wulfenite (lead molybdate) by PBEsol (remark: without LO-TO splitting) → ω_max(Γ) 867 cm-1 [measured: highest zone-centre phonon = 876 cm⁻¹ (tetragonal wulfenite, powder, Raman spectroscopy)]
orthorhombic In2GaAl2As5 in Imm2, #44 by PBEsol (remark: without LO-TO splitting) → ω_max(Γ) 365 cm-1
rhombohedral CdHg3S2Te2 in R3m, #160 by LDA (remark: without LO-TO splitting) → ω_max(Γ) 273 cm-1
monoclinic GaCl (gallium monochloride) in C2/m, #12, +2.4% [100]/[010] shear strain by r2SCAN+D3(BJ) (remark: without LO-TO splitting) → ω_max(Γ) 321 cm-1
tetragonal In4AlAs5 in I-4, #82 by PBEsol (remark: without LO-TO splitting) → ω_max(Γ) 330 cm-1
tetragonal Cs2BiOF5 in I4mm, #107 by SevenNet-0 (machine-learned potential) (remark: without LO-TO splitting) → ω_max(Γ) 613 cm-1
triclinic Cs2Sb2SeTe3 in P1, #1 by MACE-MPA-0 (machine-learned potential) (remark: without LO-TO splitting) → ω_max(Γ) 205 cm-1
Sr2ZnSe2F2 in P-4m2 by LDA (remark: without LO-TO splitting) → ω_max(Γ) 334 cm-1